Simulation summary

## orthorhombic Mn2Fe2PdNi3 in Pmmm, under uniaxial strain of +1.5% in the [010] direction
AM05 results
density of states within about 0.2 eV of the Fermi level: 1.077 states/eV per atom
spin polarisation near the Fermi level: -50.28 %
largest spin moment on one atom: 3.250 μB

## rhombohedral ordered In0.5Al0.5N in R-3m
PBEsol results
lowest optical phonon at the zone centre (negative if imaginary): 184.9 cm⁻¹
mean electronic relative permittivity: 7.349

## GaScBN3 in P3m1
PBEsol0 results
calculated smallest direct gap: 4.580 eV

## cubic VIr3 in Pm-3m
PBE results
volume: 14.1 Å³ per atom
measured: volume 13.83 Å³/atom (diffraction)

## tetragonal Sc5In2N7 in I4/mmm
PBE results
remark: doubtful: the gap is so narrow that the bands may be inverted
mean electron effective mass: 0.25 electron masses

## trigonal ordered Hg0.25Zn0.75S in P3m1, +2% equibiaxial strain in (10-10)
MACE-MPA-0 (machine-learned potential) results
volume: 22.3 Å³ per atom

## rhombohedral NaLiTa2O6 in R3
HSE06@PBE results
calculated smallest direct gap: 5.199 eV

## zinc-blende GaAs in F-43m
PBE+D3(BJ) results
shear modulus (Hill average): 42.43 GPa
Young's modulus (Hill average): 105.3 GPa
elastic constant C11: 106.6 GPa
elastic constant C12: 48.19 GPa
elastic constant C44: 54.49 GPa
measured: shear modulus 46.6 GPa, Young's modulus 120.4 GPa (zincblende, isotropic polycrystal average), C11 122.1 GPa (298 K), C12 53.8 GPa (cubic, single crystal), C44 59.4 GPa (zincblende, single crystal, pure)

## trigonal PbGe7 in P3m1
PET-MAD-S 1.6 (machine-learned potential) results
formation energy: 0.11 eV per atom

## rhombohedral Co7NiSi8 in R3, -0.75% equibiaxial strain in (0001)
PBEsol results
volume: 10.5 Å³ per atom

## monoclinic TaNbN in Cm, under uniaxial strain of +1.6% in the [100] direction
MACE-MPA-0 (machine-learned potential) results
volume: 13.8 Å³ per atom

## orthorhombic CuInSSe in Pmm2, under uniaxial strain of -0.75% in the [100] direction
PBE results
calculated band gap: 0.00 eV
measured: unstrained CuInSSe (alloy, I-42d): band gap 1.2 eV

## orthorhombic ScV3FeO8 in Cmc2_1
PBE+U results
largest spin moment on one atom: 4.220 μB

## tetragonal Pb2ZrTiO6 (lead zirconate titanate 50/50) in I4/m, -0.8% equibiaxial strain in (001)
PBEsol results
volume: 12.9 Å³ per atom

## cubic VNiSi in F-43m
PBEsol results
density: 5.744 g/cm³
mean distance to the nearest neighbour: 2.347 Å
lattice constant a: 5.420 Å
mean distance from the Si site to its 4 nearest neighbours: 2.347 Å

## monoclinic Ag2In2SeTe3 in C2, +2.4% equibiaxial strain in (001)
PBE results
remark: doubtful: so small a gap may close between the k-points
calculated band gap: 0.02 eV

## ZnAl2S4 (zinc aluminum sulfide), 2D slab
PBE results
ionization potential: 5.03 eV

## tetragonal CoPtAl2 in P4/mmm
PBEsol results
elastic constant C12: 181.6 GPa
elastic constant C13: 167.3 GPa
elastic constant C33: 262.3 GPa
elastic constant C44: 114.6 GPa
largest spin moment on one atom: 0.726 μB
Drude plasma energy (mean over directions): 5.888 eV

## monoclinic ordered ZnSe0.5Te0.5 in Pm, Pm-ordered, unlike-pair fraction 56%
LAK results
remark: doubtful: it includes the strain energy of another functional's geometry
formation energy: -0.71 eV per atom

## hexagonal VNbSe4 in P-6m2, -0.8% equibiaxial strain in (0001)
PBE+D3(BJ) results
net magnetic moment: 0.17 μB per atom

## monoclinic InGa3Al2P6 in Pm, +1.5% uniaxial deformation along [010], cell otherwise fixed
GW (G₀W₀@PBE) results
calculated smallest direct gap: 2.189 eV

## trigonal MgZn3S2Te2 in P3m1
PBE results
calculated band gap: 0.50 eV

## NbP in P63/mmc
PBE results
bulk modulus: 137 GPa
measured: NbP (I41md): bulk modulus 207 GPa (synchrotron XRD in a diamond anvil cell)

## orthorhombic NbAg in Pmma
r2SCAN results
volume: 17.4 Å³ per atom

## hexagonal Mn2PCl in P-6m2, keeping the Mn2AsCl lattice
PBE+rVV10L results
net magnetic moment: 0.00 μB per atom

## Mg3PCl3 in Pm-3m
r2SCAN results
mean electron effective mass: 0.36 electron masses

## Ge2STe in Cm, +2.4% uniaxial strain along [100]
PBEsol results
remark: doubtful
hole mass (harmonic mean over directions): 0.099 m_e

## hexagonal Mn2CoAuGe2 in P-6m2
MACE-MPA-0 (machine-learned potential) results
remark: not the ground state
volume: 14.8 Å³ per atom

## spinel trigermanium tetranitride
PET-OMAD-S (machine-learned potential) results
volume: 9.9 Å³ per atom

## NbSTe, 2D slab
PBE results
remark: doubtful
work function: 4.95 eV

## orthorhombic La2PdCoSi4 in Amm2
MACE-MPA-0 (machine-learned potential) results
volume: 18.9 Å³ per atom

## monoclinic GeSi2O6 in C2, +3% uniaxial deformation along [100], cell otherwise fixed
rigid-ion Morse (force field) results
lowest optical phonon at the zone centre (negative if imaginary): 121.0 cm⁻¹